formula	space group	case	theory	remark	result	experiment
Li6AsSb	P-6m2, No. 187	-	PET-OMAD-S (machine-learned potential)	-	Hill shear modulus 25.35 GPa; Hill Young's modulus E_H 59.71 GPa; C11 77.76 GPa; C12 18.22 GPa; C13 0.32 GPa; C33 84.96 GPa	-
ZnHfN2	I41/amd, No. 141	-	LDA	doubtful: it includes the strain energy of another functional's geometry	formation energy from the elements -1.24 eV atom⁻¹	-
La4BiSbO4	Cmmm, No. 65	-	r2SCAN+D3(BJ)	-	theoretical VBM–CBM gap 0.00 eV	-
NiAlGa	Amm2, No. 38	on the lattice of NiZnGa	r²SCAN	without LO-TO splitting	highest phonon wavenumber at q = 0 (without LO–TO splitting) 396 cm^-1	-
PdPt2Pb2	R-3m	-	PET-OMat-S (machine-learned potential)	-	atomic volume 21.7 Å³/atom	-
HgInF5	Cmcm, No. 63	-	HSE06	-	formation energy from the elements -2.11 eV atom⁻¹	-
Pb2AlTaO6	Fm-3m, No. 225	-	GAM	-	harmonic average of the effective mass of holes over crystal directions 0.503 m0; Hill shear modulus 78.64 GPa; Hill Young's modulus E_H 203.0 GPa; C11 226.3 GPa; C12 129.3 GPa	-
hexagonal C40 TiSi2	-	-	HISS	-	atomic volume 13.7 Å³/atom	TiSi2 (Fddd): volume 14.14 Å³/atom (diffraction)
Ta4N3	I4/mmm, No. 139	+2.4% uniaxial strain along [001]	WC	-	theoretical VBM–CBM gap 0.00 eV	-
SrMgPd2	R-3m	-	GGA-PBEsol	-	density of states within about 0.2 eV of the Fermi energy 0.425 states/eV per atom; mean Fermi speed 5.587 10⁵ m/s; Hill shear modulus 26.09 GPa; Hill Young's modulus E_H 65.96 GPa; C11 103.4 GPa; C12 36.67 GPa	-
ZnAl2B6	P6/mmm	-	PET-OMat-S (machine-learned potential)	without LO-TO splitting	highest phonon wavenumber at q = 0 (without LO–TO splitting) 919 cm^-1	-
Mg2Zn2S3Te	P3m1, No. 156	-	r2SCANh	-	theoretical VBM–CBM gap 1.22 eV	-
Sc5GaN6	Pmmm, No. 47	-	HSE06	-	theoretical minimum direct band gap 1.340 eV	-
NaCuS	P63/mmc, No. 194	-	r²SCAN	-	lowest optical-branch frequency at the BZ center (negative for an imaginary mode) 64.73 cm^-1	-
Li2RuBr6	R-3, No. 148	-	HSE06	doubtful: it includes the strain energy of another functional's geometry	formation energy from the elements -1.02 eV atom⁻¹	-
Ba2RuTlO6	Fm-3m, No. 225	-	rSCAN	not the ground state; doubtful: the gap is so narrow that the bands may be inverted	harmonic average of the effective mass of holes over crystal directions 2.232 m0	-
Ag2CuAl	Imm2, No. 44	-	r²SCAN	-	formation energy from the elements -0.03 eV atom⁻¹	-
Lu2Co2Al	Immm, No. 71	-	GGA-PBEsol	-	atomic volume 16.8 Å³/atom	-
Ge5S2Se6Te2	P3m1	-	HSE06	-	density of states within about 0.4 eV of the Fermi energy 0.293 states/eV per atom	-
Co2AlSi	Fm-3m	-	GGA-PBEsol	without LO-TO splitting	highest phonon wavenumber at q = 0 (without LO–TO splitting) 372 cm^-1	-
CoGeN2	P63/mmc	-	r²SCAN	without LO-TO splitting	highest phonon wavenumber at q = 0 (without LO–TO splitting) 731 cm^-1	-
Li3AlGa2O6	P-31m	-	GGA-PBEsol	-	mean clamped-ion dielectric constant 3.528; n_∞ (orientational average) 1.878; linear birefringence (e-ray index minus o-ray index) -0.127	-
GeBi2Te4	R-3m, No. 166	on the lattice of SnBi2Te4	rVV10	-	theoretical VBM–CBM gap 0.53 eV	unstrained GeBi2Te4 (R-3m): band gap 0.2 eV (0 K)
K3AgCl4	Cmmm, No. 65	-	GGA-PBEsol	-	mean clamped-ion dielectric constant 2.844; n_∞ (orientational average) 1.686	-
K2GaInO4	P2/m, No. 10	-	HISS+SOC	-	theoretical minimum direct band gap 5.322 eV	-
Ta2NbGeSi5	C2, No. 5	-	r²SCAN	-	density of states within about 0.2 eV of the Fermi energy 0.340 states/eV per atom	-
InZn3GaSe6	R3m, No. 160	-	HSE06+D3(BJ)	-	formation energy from the elements -0.69 eV atom⁻¹	-
SrRhCl6	R-3m, No. 166	-	GGA-PBEsol	-	formation energy from the elements -1.24 eV atom⁻¹	-
Ba3Lu4O9	R3	-	r2SCAN0	-	theoretical minimum direct band gap 6.061 eV	band gap 5.64 eV (powder, diffuse reflectance)
RbTlS	R3m	-	GGA-PBEsol	-	formation energy from the elements -0.70 eV atom⁻¹	-
Ba3Be2As4	C2/m, No. 12	-	r²SCAN	-	mean bond length between the Be site and its 4 nearest neighbours 2.441 Å	-
BaSnSSe	Pmm2, No. 25	-	AFQMC	-	crystal binding energy relative to isolated atoms 4.142 eV atom⁻¹	-